DFT results

Task: estimate the PBEsol+D3(BJ) result for Mg2Al2S2Se3 [P-3m1].
Answer: mean atomic volume 20.9 A^3/atom

Q: What does DFT-PBEsol give for Si5Ge [P3m1]?
A: The enthalpy of formation is 0.01 eV atom⁻¹.

In experiments on SiS2 (I-42d), the volume is 21.34 Å³/atom (diffraction).
Q: What does PBE0-1/3 give for HP3-silicon disulfide?
A: The mean atomic volume is 22.2 A^3/atom.

Task: estimate the DFT (r2SCAN) result for tetragonal silver aluminum telluride [P4_2/m].
Answer: m_e* 1.17 m_0